| crystal | symmetry | method | V/N [Å3/atom] | experiment |
|---|---|---|---|---|
| Pb3K2C3O9F2 | P63/mmc | PBE+D3(BJ) | 15 | volume = 14.87 Å³/atom (293 K, diffraction) |
| RuNi2Si6 | I4/mmm | PET-OMat-S (machine-learned potential) | 14 | - |
| monoclinic LaTaO4 | P21/c | SevenNet-0 (machine-learned potential) | 14 | volume = 13.58 Å³/atom (diffraction) |
| CaB2C2 | I4/mcm | optB88-vdW | 11 | - |
| SrB6 | Pm-3m | r2SCAN | 11 | - |
| ordered CaTe0.5Se0.5 | P4/mmm | LAK | 30 | - |
| ReWMo2O12 | I4mm | SevenNet-l3i5 (machine-learned potential) | 14 | - |
| InCr2 | I4/mmm | r2SCAN | 14 | - |
| BiTeI | P3m1 | PET-OMat-S+D3(BJ) (machine-learned potential) | 37 | - |
| ordered Hf0.8Ti0.2S2 | C2/m | PBE+D3(BJ) | 21 | - |
| ordered Mg0.2Cd0.4Hg0.4S0.4Te0.6 | Cm | SevenNet-0 (machine-learned potential) | 32 | - |
| Al2Tl2AuCo | R-3m | PBE | 22 | - |